Simulation summary

Compound  Space group  Case  Functional  Remark  Highest optical phonon frequency at Γ [1/cm]  observed
2H-Se2W  #194  +0.75% (0001) biaxial strain  rev-vdW-DF2  without LO-TO splitting  298  unstrained Se2W (P63/mmc): highest zone-centre phonon 310 cm⁻¹ (resonant Raman scattering)
2H-TaS2  P63/mmc  -  HSE06+D3(BJ)  without LO-TO splitting  422  highest zone-centre phonon 400 cm⁻¹ (2H, Raman spectroscopy)
intermetallic ZrHfRu2  #123  -  HSE06  without LO-TO splitting  268  -
La3AlS  Pm-3m  -  optB88-vdW  without LO-TO splitting  358  -
tungsten carbide WC  #225  at the lattice parameters of TiC  r2SCAN  without LO-TO splitting  420  -
calcium lanthanum telluride CaLa2Te3  #164  under +1.8% shear between [0001] and [1-100]  HSE06  without LO-TO splitting  175  -
aluminum hafnium tantalum oxide AlHfTaO6  #102  -  PBEsol  without LO-TO splitting  833  -
AuAg4Sn  C2/m  -  PBEsol  without LO-TO splitting  154  -
intermetallic Sr2PtZn  #160  -  PBEsol  without LO-TO splitting  194  -
intermetallic SrZrAg2Zn2  #164  -  PET-OMAD-S (machine-learned potential)  without LO-TO splitting  189  -
CSi  #58  under 9 GPa pressure  PBEsol  without LO-TO splitting  997  CSi (3-layer polytype, F-43m) at ambient pressure: highest zone-centre phonon 795 cm⁻¹ (Raman)
Rh  #194  -  PBEsol  without LO-TO splitting  253  -
CuNO3  #167  -  PBEsol  without LO-TO splitting  1243  -
strontium calcium bromide SrCaBr2  #166  -  r2SCAN  without LO-TO splitting  154  -
Mg2STe  #156  -  PBEsol  without LO-TO splitting  344  -
zinc-blende GeSi  -  -  PBEsol  without LO-TO splitting  406  Si0.5Ge0.5 (diamond-type random alloy, Fd-3m): highest zone-centre phonon 490 cm⁻¹ (film, 300 K, Raman scattering)
potassium lanthanum thallium iodide K2LaTlI6  #146  -  r2SCAN  without LO-TO splitting  127  -
intermetallic Ni2AuAl  #123  -  PBEsol  without LO-TO splitting  286  -
intermetallic CaScLi2Ga2  #164  at the lattice parameters of CaScCu2Ga2  r2SCAN  without LO-TO splitting  484  -
NiAs-type MgSe  P63/mmc  +1.5% biaxial strain in the (0001) plane  r2SCAN  without LO-TO splitting  373  -
Ti2TaGe3  Pmmm  -  MACE-MPA-0 (machine-learned potential)  without LO-TO splitting  259  -
intermetallic W8Hg  #139  under uniaxial strain of +3.6% in the [001] direction, other dimensions fixed  CHGNet 0.3.0 (machine-learned potential)  without LO-TO splitting  165  -
ZnAl2SiN4  I-42m  -  PBEsol  without LO-TO splitting  820  -
lutetium niobium silicide LuNbSi  #129  -  HSE06  without LO-TO splitting  327  -